{"compound": "hexagonal N", "space_group": "P6_3/mmc", "method": "B1WC", "computed smallest direct gap [eV]": 9.034, "expt.": "N2 (Pa-3): optical gap 8.5 eV (film, 6 K, VUV absorption)"}
{"compound": "tetragonal Sr2SeH2", "space_group": "I4/mmm", "method": "SCAN0", "computed smallest direct gap [eV]": 4.207}
{"compound": "CuPt-ordered In0.5Ga0.5P", "system": "+3% biaxial strain in the (10-10) plane", "method": "r2SCAN", "computed smallest direct gap [eV]": 0.683, "expt.": "unstrained In0.5Ga0.5P (CuPt-ordered, R3m): band gap 1.85 eV (298 K, ordered alloy, smallest gap observed)"}
{"compound": "α-MgH2", "system": "at 4.5 GPa", "method": "r2SCAN", "computed smallest direct gap [eV]": 5.479}
{"compound": "rhombohedral KNaLiSb", "space_group": "R3m", "method": "r2SCAN", "computed smallest direct gap [eV]": 0.649}
{"compound": "rhombohedral ZnAl4As4S", "space_group": "R3m", "method": "HSE06", "computed smallest direct gap [eV]": 2.312}
{"compound": "rhombohedral CO2", "space_group": "R-3c", "method": "HISS", "computed smallest direct gap [eV]": 9.594}
{"compound": "orthorhombic CsRbAgSb", "space_group": "Ama2", "method": "evGW@r2SCAN", "computed smallest direct gap [eV]": 2.364}
{"compound": "BaTaNbO6", "space_group": "Cm", "method": "evGW0@r2SCAN", "computed smallest direct gap [eV]": 6.104}
{"compound": "rhombohedral ordered RbBr0.5I0.5", "space_group": "R-3m", "method": "GLLB-SC", "computed smallest direct gap [eV]": 7.390}
{"compound": "cubic ScN", "system": "+3% uniaxial strain along [111]", "method": "HSE06", "computed smallest direct gap [eV]": 1.913, "energy relative to the unstrained cell [meV/atom]": 13.82, "uniaxial stress, positive in tension [GPa]": 13.11, "expt.": "unstrained ScN (rock-salt, Fm-3m): smallest direct gap 2.1 eV"}
{"compound": "monoclinic Ba2P2O7", "space_group": "C2/m", "system": "on the lattice of Sr2P2O7", "method": "HSE06", "computed smallest direct gap [eV]": 6.747}
{"compound": "tetragonal RbMgSb", "space_group": "P4/nmm", "system": "at 1 GPa", "method": "HSE06", "computed smallest direct gap [eV]": 1.741}
{"compound": "LiScSeTe", "space_group": "P3m1", "method": "HSE06", "computed smallest direct gap [eV]": 2.383}
{"compound": "rhombohedral YCuOS", "space_group": "R-3m", "method": "LDA", "computed smallest direct gap [eV]": 1.660}
{"compound": "rhombohedral CdCN2", "space_group": "R-3m", "system": "+0.8% biaxial strain in the (11-20) plane", "method": "HSE06", "computed smallest direct gap [eV]": 3.637, "energy relative to the unstrained cell [meV/atom]": 0.920, "mean in-plane stress, positive in tension [GPa]": 1.511}
{"compound": "GeBi2Se4", "space_group": "R-3m", "system": "at 1.5 GPa", "method": "MS-PBEl", "computed smallest direct gap [eV]": 0.390}
{"compound": "tetragonal FrCsAt2", "space_group": "P4/mmm", "system": "+1.6% biaxial strain in the (001) plane", "method": "SCAN0", "computed smallest direct gap [eV]": 4.415}
{"compound": "rhombohedral Cd3S2Se", "space_group": "R3m", "method": "HSE06", "computed smallest direct gap [eV]": 1.675}
{"compound": "monoclinic In2GaAlP4", "space_group": "Pm", "system": "-2% uniaxial strain along [010]", "method": "r2SCAN", "computed smallest direct gap [eV]": 1.342}
{"compound": "trigonal GaAl2P3", "space_group": "P3m1", "system": "-3.6% biaxial strain in the (0001) plane, other dimensions held", "method": "DD-RSH-CAM", "computed smallest direct gap [eV]": 3.417}
{"compound": "trigonal CdZn2O3", "space_group": "P31m", "system": "on the lattice of MgZn2O3", "method": "r2SCAN", "computed smallest direct gap [eV]": 0.671}
{"compound": "AsNO", "space_group": "P32", "system": "on the lattice of PNO", "method": "HSE06", "computed smallest direct gap [eV]": 4.720}
{"compound": "cubic Ba2AlNbO6", "space_group": "Fm-3m", "system": "at 3 GPa", "method": "LDA", "computed smallest direct gap [eV]": 3.001}